DFT results

When lithium replacing palladium in tetragonal AgLa2PdSb4 [P-4m2] (1 in 4) is calculated with r²SCAN-L, the density of electronic states g(E) within roughly 0.4 eV on either side of the Fermi level is 0.474 states/eV per atom.
We ran r2SCAN meta-GGA on a neutral titanium self-interstitial in cubic Ba2O6SnTi [Fm-3m] (40-atom cell) and found that its largest atomic shift in the host crystal is 0.923 Å.
When a neutral indium-on-antimony antisite (site 3 of 3) in trigonal AlAsIn3Sb3 [P3m1] (32-atom cell, from the pure elements) is calculated with DFT-LDA (remark: doubtful: it includes the strain energy of another functional's geometry), the formation enthalpy is 1.23 eV.
We ran r²SCAN+SOC on the (10-10) surface of Au3Cu2Zn3 [P-62m] (12.1 Å film) (remark: doubtful: it includes the strain energy of another functional's geometry) and found that its surface formation energy is 1.10 J/m2.
We ran HSE12s on monoclinic Fe5Sn [C2/m] and found that its density of electronic states g(E) within roughly 0.2 eV on either side of the Fermi level is 0.337 states/eV per atom, its DOS spin polarization near E_F is -45.02 % and its maximum local spin moment is 3.242 μ_B.
When a tetragonal AlFe5Mn2(100) slab [I4/mmm] (5.8 Å film) is calculated with HISS (remark: doubtful), the WF is 4.47 eV.
When a tetragonal Hf2MoSi2(100) slab [P4/mbm] (9.9 Å film) is calculated with r2SCAN meta-GGA, the mean nearest-neighbour distance is 2.554 Å, the extent of the slab's atomic coordinates along the surface normal is 8.634 Å and the minimum atomic pair distance r_min is 2.407 Å.
When vanadium replacing zinc (site 2 of 4) in 8H-SZn (1 in 24) is calculated with r2SCAN meta-GGA, the lattice parameter along the a axis is 3.817 Å, the c-axis lattice parameter is 24.91 Å and the atomic volume change ΔΩ/Ω_0 is 0.402 %.
We ran PET-OMat-S (machine-learned potential) on rhombohedral AuBi2Cs3Rb2 [R-3m] and found that its elastic constant C44 is 1.42 GPa, its Hill-averaged Poisson ratio is 0.351, its polycrystalline longitudinal elastic wave velocity v_l is 1.768 km s⁻¹, its polycrystalline shear wave velocity is 0.847 km s⁻¹ and its Debye temperature from elastic constants is 78.33 K.
We ran DFT (PBEsol) on a hexagonal LaMgZn(10-10) slab [P-62m] (12.7 Å film) (remark: doubtful) and found that its density of electronic states g(E) within roughly 0.2 eV on either side of the Fermi level is 1.051 states/eV per atom.
When chlorine replacing oxygen (1-fold site) in trigonal BaO8P2Y [P-3m1] (1 in 24) is calculated with DFT (PBEsol), the substitution energy E_sub is -0.64 eV.
When a monoclinic Mg2Se3TeZn2(010) slab [Cm] (10.4 Å film) is calculated with HSE06 hybrid DFT, the mean nearest-neighbour distance is 2.490 Å, the extent of the slab's atomic coordinates along the surface normal is 9.101 Å and the minimum atomic pair distance r_min is 2.381 Å.
When Pt substituting for Rh (11-fold site) in SrRh6Sb3As [P-6m2] (1 in 18) is calculated with DFT (PBEsol), the substitution energy E_sub is 0.36 eV.
When a rhombohedral C2Nb3(0001) slab [R-3c] (15.0 Å film) is calculated with HSE06 hybrid DFT, the calculated energy gap is 0.00 eV.
We ran r2SCAN meta-GGA on the (110) surface of wurtzite-derived Mg2SbN3 [Cmc21] (5.1 Å film) and found that its electron affinity χ is 4.26 eV.
When lead replacing niobium in A15 Nb3Pt [Pm-3n] (16.7% Pb) is calculated with BLYP, the density of electronic states g(E) within roughly 0.4 eV on either side of the Fermi level is 0.980 states/eV per atom.
We ran r2SCAN meta-GGA on Ca2Mg3Ir [P63/mmc] and found that its lattice parameter along the a axis is 5.929 Å and its c-axis lattice parameter is 9.169 Å.
We ran DFT (PBEsol) on Sb substituting for S (site 1 of 2) in SrCa5S6 [C2/m] (1 in 18) and found that its substitution energy E_sub is 4.32 eV.
When Mg3Ag2Ga4Al2 [P-3m1] is calculated with r2SCAN meta-GGA, the formation energy from the elements is -0.08 eV per atom.
When a neutral Mo vacancy in Ta3W4Mo [R3] (32-atom cell, from the pure elements) is calculated with r2SCAN meta-GGA, the formation enthalpy is 3.68 eV.
When the neutral silicon vacancy (site 12 of 13) in monoclinic Si13Sn3 [Cm] (48-atom cell, Si-rich) is calculated with optPBE-vdW (remark: doubtful: it includes the strain energy of another functional's geometry), the formation enthalpy is 0.49 eV.
We ran DFT (PBEsol) on a monoclinic AsNaS2(001) slab [C2/c] (8.2 Å film) and found that its calculated energy gap is 0.76 eV. As measured, bulk AsNaS2 (P21/c) has a band gap of 2.23 eV.
We ran DD-PBE0 on tetragonal GaIn6N8Y [P-42m] and found that its calculated largest E_g near the Fermi energy is 0.870 eV and its calculated highest occupied to lowest unoccupied eigenvalue gap is 0.870 eV.
We ran r2SCAN meta-GGA on tetragonal AsP2Sc4Se [P4/mmm] and found that its bulk modulus K is 98 GPa.
We ran DFT-LDA on a tetragonal CrNiP2Sr(100) slab [I-4m2] (3.8 Å film) and found that its density of electronic states g(E) within roughly 0.2 eV on either side of the Fermi level is 0.547 states/eV per atom, its DOS spin polarization near E_F is 57.58 % and its maximum local spin moment is 2.508 μ_B.
When a neutral aluminum self-interstitial in trigonal Al4In2P5Sb [P3m1] (36-atom cell) is calculated with r²SCAN+D4 (remark: doubtful: the moment doesn't fit the electron count, so bands are partly filled on this k-mesh), the calculated highest occupied to lowest unoccupied eigenvalue gap is 0.000 eV.
We ran HISS on the (110) surface of TaFe [Pm-3m] (4.3 Å film) and found that its calculated energy gap is 0.00 eV.
We ran DFT (PBEsol) on monoclinic NiSi6W9 [C2] and found that its density of electronic states g(E) within roughly 0.4 eV on either side of the Fermi level is 0.490 states/eV per atom.
We ran HSE06 hybrid DFT on a trigonal O6SrTa2(11-20) slab [P-31m] (7.9 Å film) and found that its mean nearest-neighbour distance is 1.971 Å, its extent of the slab's atomic coordinates along the surface normal is 7.171 Å and its minimum atomic pair distance r_min is 1.776 Å.
When orthorhombic GaOY3 [Cmcm] is calculated with DFT-LDA, the density of electronic states g(E) within roughly 0.4 eV on either side of the Fermi level is 0.763 states/eV per atom.
When Y2PtSi3 [P6/mmm] is calculated with HISS+SOC, the density of electronic states g(E) within roughly 0.4 eV on either side of the Fermi level is 0.247 states/eV per atom.
When cadmium replacing indium in TlSe-type GaInTe2 [I4/mcm] (1 in 8) is calculated with DFT (PBEsol), the calculated highest occupied to lowest unoccupied eigenvalue gap is 0.000 eV.